* TiNa2Se3 (space group Imm2): optB88-vdW cell volume per atom 30.1 Å^3/atom
* TaHfW3 (space group I4mm): PBEsol (remark: without LO-TO splitting) highest phonon wavenumber at q = 0 (without LO–TO splitting) 198 cm^-1
* NaCd2AlS4 (space group I-42m): MACE-MPA-0 (machine-learned potential) ΔH_f -0.93 eV/atom
* ThNF (space group R-3m), +2.25% biaxial strain in the (0001) plane: PBEsol calculated band gap 2.23 eV [experiment: unstrained ThNF (R-3m): band gap = 3.0 eV (approximate experimental value)]
* Si4C3Ge (space group P-43m), biaxially strained by +0.5% in the (001) plane: PBEsol cell volume per atom 12.7 Å^3/atom
* selenium dioxide (SeO2) (space group Ama2): LDA (remark: doubtful: it includes the strain energy of another functional's geometry) ΔH_f -0.91 eV/atom [experiment: SeO2 (P42/mbc): formation enthalpy = -230 kJ/mol (298 K)]
* Ir3Nb (space group Pm-3m): r2SCAN-L DOS near E_F (about ±0.2 eV) 0.385 states/eV per atom, average v_F 6.220 10⁵ m/s
* Sr3CaTa2O9 (space group P-3m1): r2SCAN relative permittivity ε_r (electronic contribution, averaged over directions) 3.959, long-wavelength refractive index n_∞ averaged over polarisation directions 1.990, optical birefringence (extraordinary minus ordinary) -0.043
* AuCs5Br4 (space group I4/mmm): r2SCAN+D3(BJ)-ATM cell volume per atom 47.7 Å^3/atom
* zinc germanium nitride (ZnGeN2) (space group R-3m): r2SCAN lowest Γ-point phonon frequency excluding acoustic modes (imaginary reported as negative) 95.68 cm^-1, κ_l,avg (300 K) 6.877 W/(m K), basal-plane (⊥ c) lattice thermal conductivity at T = 300 K 8.123 W/(m K), mean κ_lat of the monoisotopic crystal at T = 300 K 7.001 W/(m K)
* Al4GeO8 (space group C2/m): SevenNet-l3i5 (machine-learned potential) B_0 168 GPa
* GaBiF6 (space group R-3): PBEsol (remark: doubtful) ρ 5.331 g/cc, length of lattice vector a 5.419 Å
* SnHg2GeAs4 (space group I-4): SevenNet-0 (machine-learned potential) B_0 47 GPa
* Sn2Ca2SrBa (space group Pmn2_1): optB88-vdW (remark: doubtful: it includes the strain energy of another functional's geometry) ΔH_f -0.77 eV/atom
* AlInZr4 (space group P-6m2): r2SCAN+SOC calculated band gap 0.00 eV
* L21 InPd2Mn: PBEsol magnetic moment 1.04 μ_B/atom